{"compound": "BiScO4", "space_group": "P2/c, no. 13", "method": "PBEsol", "volume [Å^3/atom]": 12.6}
{"compound": "rutile GeO2", "space_group": "P42/mnm", "measured": "volume = 9.26 Å³/atom (diffraction)", "method": "HSE06", "volume [Å^3/atom]": 9.3}
{"compound": "GaInNAs", "space_group": "Pmn21", "system": "-1% biaxial strain in the (001) plane", "method": "HSE06", "volume [Å^3/atom]": 18.5}
{"compound": "Al6PdCa", "space_group": "P4/mmm, no. 123", "method": "LDA", "volume [Å^3/atom]": 18.6}